Within PET-OMat-S (machine-learned potential), hexagonal WZrC2 (space group P-6m2, no. 187) is found to have a bulk modulus of 267 GPa.
Within PBEsol, orthorhombic Zn6AuNi5 (space group Pmmm, no. 47) (uniaxial [100] strain of +1%, laterally clamped) is found to have an average nearest-neighbor distance of 2.520 Å, a shortest Zn nearest-neighbour distance of 2.490 Å and a maximum first-shell bond length around zinc of 2.879 Å.
monoclinic ScInO3 (space group Cm, no. 8) was studied in LDA, where its average volume per atom equals 12.2 Å³/atom.
Within r2SCAN, orthorhombic MnS (space group Cmc2_1, no. 36) is found to have an average volume per atom of 21.4 Å³/atom. Experiment gives MnS (F-43m) a volume of 21.95 Å³/atom (diffraction).